Relaxed structures from a DFT study of Mn on Ba's site in BaTiO3 (P4mm)

They can include metastable forms and reference structures, such as a clean host or a free molecule. Learned potentials proposed many of the starting structures, and made any amorphous part.

A periodic cell (Ba11MnO36Ti12, charge -1, net moment 4 μB), relaxed in DD-RSH-CAM with forces of up to 0.16 eV/Å left:
60
Lattice="-3.972 -7.944 -4.1134 3.972 -7.944 4.1134 -7.944 3.972 4.1134" pbc="T T T"
Ti -5.893 -5.965 -2.2
O -1.962 -11.95 -1.968
O -3.959 -9.959 -1.962
O -5.992 -7.969 -1.955
O -1.933 -7.942 -1.963
O -7.997 -5.977 -1.98
O -3.939 -5.951 -1.967
O -1.944 -3.95 -1.995
Ba -0.024 -11.933 -0.026
Ba -3.977 -7.949 -0.049
Ba -7.987 -4.002 -0.034
Ba -3.977 -3.988 -0.038
O -1.994 -9.93 0.117
O -1.972 -5.946 0.137
O -5.968 -1.975 0.099
O -2.014 -2.02 0.143
O -2.04 -13.874 0.16
O -5.989 -9.936 0.211
O -9.877 -6.02 0.203
O -5.968 -5.993 0.178
Ti -2.012 -5.981 1.927
Ti -9.978 -2.047 1.913
Ti -5.993 -2 1.903
Ti -1.94 -1.926 1.889
Ti -5.913 -9.885 1.996
Ti -1.989 -9.938 1.984
Ti -6.018 -5.971 1.953
Ti -9.998 -5.896 1.961
O -1.982 -12.038 2.147
O -4.073 -9.953 2.143
O 0.101 -9.912 2.121
O -5.988 -7.946 2.147
O -1.98 -7.836 2.133
O -7.904 -5.95 2.148
O 0.038 -5.957 2.119
O -3.964 -5.944 2.098
O -5.963 -3.954 2.089
O -1.968 -3.956 2.114
O -7.907 -1.992 2.114
O -4.003 -1.967 2.082
O -5.993 0.012 2.106
O -7.957 -10.008 2.249
O 2.089 -7.938 2.231
O -6.06 -11.922 2.262
Ba -3.962 -3.947 3.871
Ba -3.976 -7.921 4.083
Ba 0.051 -7.934 4.068
Ba -7.939 -3.976 4.091
Ba -0.017 -3.961 4.092
Ba -7.951 0.033 4.081
Ba -3.98 -0.018 4.081
O -5.918 -9.881 4.282
O -5.917 -5.94 4.272
O -1.997 -5.931 4.304
O -5.942 -1.99 4.293
Ti -6.007 -6.023 6.078
Ti -1.931 -6.012 6.086
Ti -6.014 -1.922 6.09
O -3.958 -5.882 6.35
Mn -3.978 -3.976 6.796

A periodic cell (Ba11MnO36Ti12, charge -1, net moment 6 μB), relaxed in DD-RSH-CAM:
60
Lattice="-3.972 -7.944 -4.1134 3.972 -7.944 4.1134 -7.944 3.972 4.1134" pbc="T T T"
Ti -5.899 -5.972 -2.194
O -1.963 -11.941 -1.987
O -3.957 -9.946 -1.959
O -1.946 -7.943 -1.956
O -3.942 -5.966 -1.959
O -1.95 -3.963 -2.012
O -5.982 -7.973 -1.943
Ba -3.978 -7.953 -0.028
Ba -7.984 -4.001 -0.05
Ba -3.963 -3.978 -0.032
O -1.979 -13.935 0.148
O -1.986 -9.932 0.106
O -1.973 -5.941 0.14
O -5.964 -1.986 0.097
O -1.955 -1.964 0.137
O -5.985 -9.934 0.182
O -9.927 -5.965 0.189
O -5.959 -5.979 0.172
Ti -2.02 -5.971 1.938
Ti -9.983 -2.043 1.919
Ti -5.984 -2.005 1.908
Ti -1.957 -1.933 1.906
Ti -5.936 -9.91 1.971
Ti -1.988 -9.937 1.981
Ti -6.014 -5.966 1.954
Ti -10.009 -5.899 1.967
O -1.979 -12.05 2.124
O -4.085 -9.951 2.139
O 0.113 -9.919 2.118
O -5.985 -7.941 2.14
O -1.979 -7.832 2.128
O -7.902 -5.943 2.124
O -3.957 -5.931 2.108
O 0.047 -5.95 2.12
O -5.951 -3.949 2.097
O -1.969 -3.938 2.116
O -7.911 -1.998 2.091
O -3.99 -1.974 2.077
O -5.988 0.011 2.097
O -4.021 1.966 2.114
O -6.052 -11.926 2.198
O -7.957 -9.998 2.2
O 2.075 -7.939 2.165
Ba -3.965 -3.948 3.986
Ba -7.974 -7.955 4.072
Ba -3.984 -7.935 4.077
Ba 0.04 -7.937 4.061
Ba -7.947 -3.972 4.089
Ba 0.001 -3.964 4.085
Ba -7.953 0.022 4.066
Ba -3.988 -0.005 4.072
O -5.928 -5.947 4.248
O -5.975 -9.938 4.271
O -1.993 -5.934 4.275
O -5.946 -1.983 4.265
Ti -5.988 -5.999 6.056
Ti -1.956 -5.993 6.061
Ti -5.992 -1.942 6.065
O -3.954 -5.894 6.3
Mn -3.993 -3.98 7.282

A periodic cell (Ba11MnO36Ti12, charge +2, net moment 3 μB), relaxed in HSE06:
60
Lattice="-3.972 -7.944 -4.1134 3.972 -7.944 4.1134 -7.944 3.972 4.1134" pbc="T T T"
Ti -5.864 -6.057 -2.217
O -1.946 -11.931 -1.986
O -3.945 -9.941 -1.984
O -5.99 -7.904 -1.99
O -1.94 -7.94 -1.985
O -8.011 -5.895 -1.989
O -3.96 -5.927 -1.997
O -1.942 -3.947 -2.004
Ba -3.982 -7.947 -0.07
Ba -0.026 -11.924 -0.015
Ba -7.954 -3.994 -0.031
Ba -3.995 -4.001 -0.035
Ba -0.026 -3.975 -0.016
O -2.029 -13.866 0.142
O -9.899 -5.981 0.142
O -5.968 -5.97 0.148
O -1.978 -5.976 0.134
O -5.968 -1.974 0.139
O -2.024 -2.012 0.1
O -5.999 -9.938 0.228
O -1.995 -9.917 0.167
Ti -2.001 -9.99 1.947
Ti -2.06 -6.028 1.921
Ti -10.045 -5.881 1.895
Ti -6.049 -5.932 1.931
Ti -9.971 -2.08 1.9
Ti -6.013 -2.023 1.921
Ti -2.003 -1.998 1.859
Ti -5.901 -9.796 1.998
Ti 1.91 -5.822 1.987
O -1.96 -11.85 2.125
O -4.017 -9.975 2.136
O 0.053 -9.865 2.114
O -5.988 -7.958 2.144
O -1.992 -7.922 2.135
O -3.935 -5.964 2.092
O 0.073 -6.014 2.129
O -7.888 -5.948 2.128
O -5.946 -3.965 2.087
O -1.951 -3.938 2.096
O -7.906 -1.994 2.12
O -3.945 -1.964 2.085
O -5.991 0.019 2.121
O -7.924 -10.096 2.354
Ba -3.963 -3.957 3.863
Ba 0.013 -7.954 4.092
Ba -3.963 -7.929 4.079
Ba -7.946 -3.975 4.087
Ba -0.025 -3.966 4.077
Ba -3.976 -0.01 4.064
O -5.904 -9.914 4.262
O -5.903 -5.924 4.303
O -2.024 -5.929 4.306
O -5.902 -2.01 4.309
Ti -6.025 -6.096 6.092
Ti -1.908 -6.082 6.095
O -3.97 -5.789 6.445
O -5.651 -3.962 6.377
O -2.281 -3.973 6.367
Mn -3.969 -3.977 6.928

A periodic cell (Ba11MnO36Ti12, charge +2, net moment 3 μB), relaxed in DD-RSH-CAM with forces of up to 0.13 eV/Å left:
60
Lattice="-3.972 -7.944 -4.1134 3.972 -7.944 4.1134 -7.944 3.972 4.1134" pbc="T T T"
Ti -5.87 -6.068 -2.243
O -1.958 -11.911 -1.977
O -3.956 -9.939 -2.006
O -5.984 -7.918 -2.007
O -1.95 -7.945 -1.991
O -7.984 -5.948 -2.006
O -3.978 -5.935 -2.012
O -1.958 -3.965 -1.996
Ba -3.988 -7.95 -0.066
Ba -7.96 -4.001 -0.055
Ba -4.018 -4.015 -0.029
O -2.023 -13.906 0.099
O -9.894 -5.998 0.15
O -1.984 -5.974 0.131
O -5.981 -1.98 0.14
O -2.026 -1.973 0.063
O -5.974 -9.923 0.238
O -1.999 -9.919 0.166
O -5.967 -5.981 0.15
Ti -1.995 -1.97 1.832
Ti -2.006 -9.99 1.936
Ti -2.051 -6.019 1.907
Ti -10.048 -5.871 1.89
Ti -6.049 -5.94 1.918
Ti -9.972 -2.091 1.898
Ti -6.025 -2.025 1.906
Ti 1.895 -10.106 2.036
Ti -5.887 -9.825 2.004
Ti 1.877 -5.777 2.049
O -1.981 -11.876 2.09
O -3.989 -9.941 2.131
O 0.025 -9.913 2.133
O -1.975 -7.912 2.123
O -3.926 -5.959 2.098
O 0.042 -5.958 2.145
O -7.882 -5.947 2.128
O -5.937 -3.964 2.088
O -1.965 -3.913 2.062
O -7.911 -2.002 2.125
O -3.943 -1.954 2.074
O -5.989 0.01 2.128
O -5.975 -7.952 2.161
O -6.081 -11.919 2.27
O -7.906 -10.102 2.307
O 2.166 -7.932 2.367
Ba -3.922 -3.948 3.84
Ba -7.96 -7.955 4.084
Ba -0.07 -7.952 4.113
Ba -3.962 -7.912 4.081
Ba -7.952 -3.979 4.082
Ba -0.056 -3.949 4.092
Ba -7.961 0 4.08
Ba -3.971 -0.025 4.068
O -5.902 -9.901 4.275
O -2.011 -5.932 4.318
O -5.909 -5.865 4.381
O -5.904 -2.074 4.393
Ti -1.895 -6.048 6.101
O -3.962 -5.781 6.402
Mn -3.878 -3.974 6.876
